DFT results

Mn3Al4Ge2 (manganese aluminum germanide) (C2) / DFT (r2SCAN) / maximum local magnetic moment 2.94 μB / J_s 0.00 T / absolute spin polarisation at the Fermi level 0.00 % / ferromagnetic stabilization energy relative to the lowest competing magnetic order -120 meV per magnetic atom
orthorhombic VCaO3 (Pnma) / DFT (r2SCAN) / maximum local magnetic moment 0.81 μB / J_s 0.22 T / absolute spin polarisation at the Fermi level 100 % / ferromagnetic stabilization energy relative to the lowest competing magnetic order 11 meV per magnetic atom
Cs9AuO (cesium gold oxide) (Cmmm) / DFT (r2SCAN) / maximum local magnetic moment 0.06 μB / J_s 0.00 T / absolute spin polarisation at the Fermi level 0.00 %
Ba2MnO3 (barium manganese oxide) (C2/c) / r2SCAN+U / maximum local magnetic moment 3.85 μB / J_s 0.00 T / ferromagnetic stabilization energy relative to the lowest competing magnetic order -91 meV per magnetic atom
Mn-Fe-Ni compound Mn3FeNi6 (C2/m) / DFT (r2SCAN) / maximum local magnetic moment 3.53 μB / J_s 0.95 T / absolute spin polarisation at the Fermi level 33 % / ferromagnetic stabilization energy relative to the lowest competing magnetic order -43 meV per magnetic atom
L12 Ni3Cr / DFT (r2SCAN) / maximum local magnetic moment 2.56 μB / J_s 0.59 T / absolute spin polarisation at the Fermi level 90 % / ferromagnetic stabilization energy relative to the lowest competing magnetic order 23 meV per magnetic atom
CmVO4 (P21/c) / DFT (r2SCAN) / maximum local magnetic moment 6.50 μB / J_s 0.00 T / ferromagnetic stabilization energy relative to the lowest competing magnetic order -2 meV per magnetic atom
YCoC (Pmmm) / DFT (r2SCAN) / maximum local magnetic moment 1.35 μB / J_s 0.00 T / absolute spin polarisation at the Fermi level 0.00 % / ferromagnetic stabilization energy relative to the lowest competing magnetic order -63 meV per magnetic atom
TiMn2Co6Si3 (Immm) / DFT (r2SCAN) / maximum local magnetic moment 3.20 μB / J_s 1.04 T / absolute spin polarisation at the Fermi level 100 % / ferromagnetic stabilization energy relative to the lowest competing magnetic order 133 meV per magnetic atom
Co-Pt-Ga compound Co4PtGa5 (P4/m) / DFT (r2SCAN) / maximum local magnetic moment 0.97 μB / J_s 0.00 T / absolute spin polarisation at the Fermi level 0.00 % / ferromagnetic stabilization energy relative to the lowest competing magnetic order -10 meV per magnetic atom
WMo2O6 (tungsten molybdenum oxide) (P42nm) / r2SCAN+U / maximum local magnetic moment 1.62 μB / J_s 0.67 T / absolute spin polarisation at the Fermi level 100 % / ferromagnetic stabilization energy relative to the lowest competing magnetic order 14 meV per magnetic atom
CaNi2O4 (calcium nickel oxide) (Pbcm) / DFT (r2SCAN) / maximum local magnetic moment 0.83 μB / J_s 0.00 T / ferromagnetic stabilization energy relative to the lowest competing magnetic order -4 meV per magnetic atom
Hf-Fe-Co compound Hf2FeCo (Fm-3m) / DFT (r2SCAN) / maximum local magnetic moment 1.26 μB / J_s 0.22 T / absolute spin polarisation at the Fermi level 49 % / ferromagnetic stabilization energy relative to the lowest competing magnetic order 42 meV per magnetic atom
Mn2CdPb2Se3Br4 (C2/m) / r2SCAN+U+rVV10 / maximum local magnetic moment 4.45 μB / J_s 0.00 T / ferromagnetic stabilization energy relative to the lowest competing magnetic order -20 meV per magnetic atom
Fe3RhO6 (iron rhodium oxide) (R3) / r2SCAN+U / maximum local magnetic moment 3.90 μB / J_s 0.57 T / ferromagnetic stabilization energy relative to the lowest competing magnetic order -144 meV per magnetic atom
Fe-Co-Pd compound Fe8Co7Pd (Pm-3m) / DFT (r2SCAN) / maximum local magnetic moment 3.12 μB / J_s 2.33 T / absolute spin polarisation at the Fermi level 51 % / ferromagnetic stabilization energy relative to the lowest competing magnetic order 304 meV per magnetic atom
HfZr2C2 (hafnium zirconium carbide) (P-3m1) / DFT (r2SCAN) / maximum local magnetic moment 0.08 μB / J_s 0.00 T / absolute spin polarisation at the Fermi level 0.00 % / ferromagnetic stabilization energy relative to the lowest competing magnetic order -6 meV per magnetic atom
CuGeO3 (P21/c) / r2SCAN+U / maximum local magnetic moment 0.71 μB / J_s 0.00 T / ferromagnetic stabilization energy relative to the lowest competing magnetic order -1 meV per magnetic atom
MnTaNbO6 (P21212) / r2SCAN+U / maximum local magnetic moment 4.22 μB / J_s 0.00 T / ferromagnetic stabilization energy relative to the lowest competing magnetic order -2 meV per magnetic atom
Ti5V2O13 (titanium vanadium oxide) (P-1) / r2SCAN+U / maximum local magnetic moment 1.48 μB / J_s 0.00 T / ferromagnetic stabilization energy relative to the lowest competing magnetic order -20 meV per magnetic atom
Sc7MoN8 (scandium molybdenum nitride) (P4/mmm) / DFT-PBEsol / maximum local magnetic moment 0.27 μB / J_s 0.00 T / absolute spin polarisation at the Fermi level 0.00 % / ferromagnetic stabilization energy relative to the lowest competing magnetic order -22 meV per magnetic atom
rhombohedral FeF3 (R-3c) / r2SCAN+U / maximum local magnetic moment 4.08 μB / J_s 0.00 T / ferromagnetic stabilization energy relative to the lowest competing magnetic order -134.6 meV per magnetic atom; vs experiment: ordered moment = 4.45 μB (rhombohedral, for Fe, neutron diffraction), saturation magnetisation = 0.00402 T (300 K, weak ferromagnetic moment)
CaMnO3 (Cmcm) / r2SCAN+U / maximum local magnetic moment 2.64 μB / J_s 0.68 T / ferromagnetic stabilization energy relative to the lowest competing magnetic order 1 meV per magnetic atom; vs experiment: CaMnO3 (perovskite, Pnma): ordered moment = 2.6 μB (for Mn, neutron diffraction)
Fe2MnGa (P4/mmm) / DFT (r2SCAN) / maximum local magnetic moment 3.16 μB / J_s 1.88 T / absolute spin polarisation at the Fermi level 69 % / ferromagnetic stabilization energy relative to the lowest competing magnetic order 28 meV per magnetic atom
Y2VO5 (yttrium vanadium oxide) (Pnma) / DFT (r2SCAN) / maximum local magnetic moment 0.71 μB / J_s 0.00 T / ferromagnetic stabilization energy relative to the lowest competing magnetic order -4 meV per magnetic atom
TiFeGdPbO6 (P21) / DFT (r2SCAN) / maximum local magnetic moment 6.88 μB / J_s 0.00 T / ferromagnetic stabilization energy relative to the lowest competing magnetic order -13 meV per magnetic atom
Bi2FeTa3O12 (bismuth iron tantalum oxide) (Pc) / r2SCANh / maximum local magnetic moment 3.96 μB / J_s 0.00 T / ferromagnetic stabilization energy relative to the lowest competing magnetic order -7 meV per magnetic atom
Y4Cr2NbSbO14 (C2) / r2SCAN+U (remark: the magnetic order is undecided) / maximum local magnetic moment 2.43 μB / J_s 0.26 T / ferromagnetic stabilization energy relative to the lowest competing magnetic order -1 meV per magnetic atom
NbFe3Ba3Si2O14 (P321) / r2SCAN+U (remark: the magnetic order is undecided) / maximum local magnetic moment 3.81 μB / J_s 0.17 T / ferromagnetic stabilization energy relative to the lowest competing magnetic order -21 meV per magnetic atom; vs experiment: ordered moment = 4.04 μB (for Fe, 1.5 K, neutron powder diffraction)
Rh2O3(II)-type Fe2O3 (Pbcn) / r2SCAN+U / maximum local magnetic moment 3.90 μB / J_s 0.00 T / ferromagnetic stabilization energy relative to the lowest competing magnetic order -215 meV per magnetic atom; vs experiment: Fe2O3 (α, corundum, R-3c): ordered moment = 5 μB (for Fe, approximate, neutron diffraction); Fe2O3 (γ (maghemite, defect spinel), Fd-3m): saturation magnetisation = 0.511 T
V2O5P (I41/amd) / DFT (r2SCAN) / maximum local magnetic moment 1.91 μB / J_s 0.65 T / absolute spin polarisation at the Fermi level 100 % / ferromagnetic stabilization energy relative to the lowest competing magnetic order 8 meV per magnetic atom; vs experiment: V2O5P (C2/c): ordered moment = 1.4 μB (single crystal, for V, 4 K, single-crystal neutron diffraction); VP0.5O2.5 (alloy, C2/c): saturation moment per atom = 0.0775 μB (2 K, magnetisation)
V-Pt compound VPt3 (P63/mmc) / DFT (r2SCAN) / maximum local magnetic moment 1.34 μB / J_s 0.00 T / absolute spin polarisation at the Fermi level 0.00 % / ferromagnetic stabilization energy relative to the lowest competing magnetic order -8.4 meV per magnetic atom; vs experiment: VPt3 (Pm-3m): saturation moment per atom = 0.025 μB (4.2 K, high-field magnetization to 150 kOe); VPt3 (phase not stated): ordered moment = 1 μB (for V, 1.7 K, atomically ordered)